{"formula": "rhombohedral As₂FeGaO₆", "sg": "R3m, rhombohedral", "xc": "DFT (LDA)", "remark": "not the ground state", "magnetization M [μB per atom]": 0.5}
{"formula": "Fe2Co2PdPtNi2", "sg": "Pmmm", "case": "1 + 1 superlattice", "xc": "DFT-PBE", "magnetization M [μB per atom]": 1.4}
{"formula": "trigonal Nb₂S₃Te", "sg": "P3m1, trigonal", "xc": "rev-vdW-DF2", "remark": "doubtful", "electronic density of states near the Fermi level (within about 0.4 eV) [states/eV per atom]": 0.759}
{"formula": "WSe₂", "case": "2D sheet, bilayer, 0° twist, Se atop W", "xc": "rev-vdW-DF2", "computed band-gap energy [eV]": 1.4}
{"formula": "InS", "case": "2D sheet, 2L, θ = 180°, S-over-hollow registry", "xc": "optB88-vdW", "computed band-gap energy [eV]": 1.3}
{"formula": "BaLaSi4", "sg": "P6/mmm", "xc": "AM05", "remark": "doubtful: it includes the strain energy of another functional's geometry", "enthalpy of formation [eV per atom]": -0.5}
{"formula": "trigonal LaYO₃", "sg": "P3m1, trigonal", "case": "(1,1) superlattice", "xc": "GW (G0W0@PBE)", "computed band-gap energy [eV]": 5.7}
{"formula": "hexagonal MoSTe", "sg": "P6₃mc, hexagonal", "xc": "PET-OMat-S+D3(BJ) (machine-learned potential)", "V/N [A^3/atom]": 20}
{"formula": "monoclinic Mg₃Zn₃SSe₅", "sg": "Cm, monoclinic", "case": "(1,1) superlattice", "xc": "PET-OMat-S (machine-learned potential)", "enthalpy of formation [eV per atom]": -1.0}
{"formula": "CaMgCd2Cl8", "sg": "P2/m", "case": "1 + 1 superlattice", "xc": "PBE+D3(BJ)", "crystal density [g/cm3]": 3.201, "average nearest-neighbour interatomic distance [Å]": 2.604, "lattice constant a [Å]": 6.641, "lattice parameter b [Å]": 3.843, "c lattice constant [Å]": 11.85, "conventional unit cell angle β [degrees]": 100.9}
{"formula": "orthorhombic YIrMg", "sg": "Imma, orthorhombic", "xc": "DFT-PBEsol", "computed band-gap energy [eV]": 0.0}
{"formula": "orthorhombic Co₂Pt₃Ni₃", "sg": "Pmmm, orthorhombic", "xc": "DFT-PBEsol", "enthalpy of formation [eV per atom]": -0.1}
{"formula": "rhombohedral NiSe", "xc": "WC", "remark": "doubtful: it includes the strain energy of another functional's geometry", "enthalpy of formation [eV per atom]": -0.3, "experimental value": "NiSe (phase not stated): formation enthalpy = -14.7 kcal/mol (precipitated)"}
{"formula": "Pt2NiPdGe4", "sg": "Pm", "case": "1 + 1 superlattice", "xc": "DFT-PBEsol", "remark": "doubtful: it includes the strain energy of another functional's geometry", "enthalpy of formation [eV per atom]": -0.5}
{"formula": "orthorhombic FeMnB₂", "sg": "Pmc2₁, orthorhombic", "xc": "DFT-r2SCAN", "electronic density of states near the Fermi level (within about 0.4 eV) [states/eV per atom]": 0.441, "spin polarization near the Fermi level [%]": -9.06, "maximum atom-resolved spin moment [μ_B]": 2.376}
{"formula": "tetragonal rutile SnO₂", "xc": "rigid-ion Morse (force field)", "elastic modulus C44 [GPa]": 125.5, "Voigt-Reuss-Hill Poisson ratio ν_VRH": 0.269, "vL (polycrystal) [km s⁻¹]": 7.277, "aggregate shear-wave velocity VS [km s⁻¹]": 4.091, "elastic Debye temperature θD [K]": 592.5, "experimental value": "C44 = 103.1 GPa (cassiterite (rutile structure), 298 K), Poisson's ratio = 0.29 (298 K), longitudinal speed of sound = 7.062 km/s (rutile, 298 K, Hill average from single-crystal constants, ultrasonic pulse), transverse speed of sound = 3.84 km/s (rutile), Debye temperature = 555 K (single crystal, from elastic constants, from ultrasonic elastic constants)"}
{"formula": "rocksalt GdN", "xc": "WC", "magnetization M [μB per atom]": 3.5, "experimental value": "saturation moment per atom = 3.5 μB"}
{"formula": "trigonal Hg₂TeSe", "sg": "P3m1, trigonal", "case": "(3,3) superlattice", "xc": "DFT-PBE", "computed band-gap energy [eV]": 0.0}
{"formula": "orthorhombic Mg₂Zn₂SSe₂Te", "sg": "Fmm2, orthorhombic", "case": "(1,1) superlattice", "xc": "MACE-MPA-0 (machine-learned potential)", "enthalpy of formation [eV per atom]": -0.9}
{"formula": "C", "case": "2D sheet, bilayer, parallel stacking, C over C", "xc": "DFT (LDA)", "remark": "doubtful", "vacuum work function [eV]": 4.5}
{"formula": "orthorhombic InAlSbP", "sg": "Pmm2, orthorhombic", "xc": "HSE06@PBE", "computed band-gap energy [eV]": 0.9}
{"formula": "Bi₂SeTe₂", "case": "2D sheet, bilayer, parallel stacking, Te over Te", "xc": "PBE+D3(BJ)", "remark": "doubtful", "VBM depth below vacuum [eV]": 5.6}
{"formula": "Al3Ga3P2As2Sb2", "sg": "Pc", "case": "2 + 2 superlattice", "xc": "PET-MAD-S 1.6 (machine-learned potential)", "shear modulus (VRH average) [GPa]": 37.76, "aggregate Young's modulus Y (VRH) [GPa]": 94.58}
{"formula": "tetragonal BaPbHf₂O₆", "sg": "P4/mmm, tetragonal", "xc": "DFT-r2SCAN", "V/N [A^3/atom]": 14}